rhombohedral BaSrPtGe (R3m, no. 160) / PBEsol / bulk modulus 22 GPa
Cs2AgBr (P4/mmm) / PBEsol / bulk modulus 13 GPa
BaScF5 (P4/mmm) / PBEsol / bulk modulus 103 GPa
half-Heusler LiAlGe / PET-OMAD-S (machine-learned potential) / bulk modulus 58 GPa
VIr3 (Pm-3m) / r²SCAN / bulk modulus 350 GPa
monoclinic PdNiTe4 (P2/m, no. 10) / HSE06+D3(BJ) / bulk modulus 78 GPa
monoclinic La4Te2Se2H3F (Cm, no. 8) / PET-MAD-S 1.6 (machine-learned potential) / bulk modulus 67 GPa
rhombohedral LaHBr2 (R3m, no. 160) / optB88-vdW / bulk modulus 28 GPa
PtSi (P4/nmm) / PET-OMAD-S (machine-learned potential) / bulk modulus 195 GPa
HfTi2Al4 (I4/mmm) / PBEsol / bulk modulus 119 GPa
hexagonal NbVRuC (P-6m2, no. 187) / PET-OMAD-S (machine-learned potential) / bulk modulus 250 GPa
rhombohedral LaFBrI (R3m, no. 160) / rVV10 / bulk modulus 30 GPa
orthorhombic Ba2ScAlO5 (Imma, no. 74) / MACE-MPA-0 (machine-learned potential) / bulk modulus 106 GPa
orthorhombic Ge4Se3Te (Cmmm, no. 65) / LDA / bulk modulus 66 GPa [observed: Ge4Se3Te (alloy, P63mc): bulk modulus 20 GPa (synchrotron powder XRD in a diamond anvil cell)]
trigonal PbCd2SSe2 (P3m1, no. 156) / LDA / bulk modulus 73 GPa
rhombohedral Mg3MnSe2Te2 (R3m, no. 160) / PBEsol (remark: not the ground state) / bulk modulus 43 GPa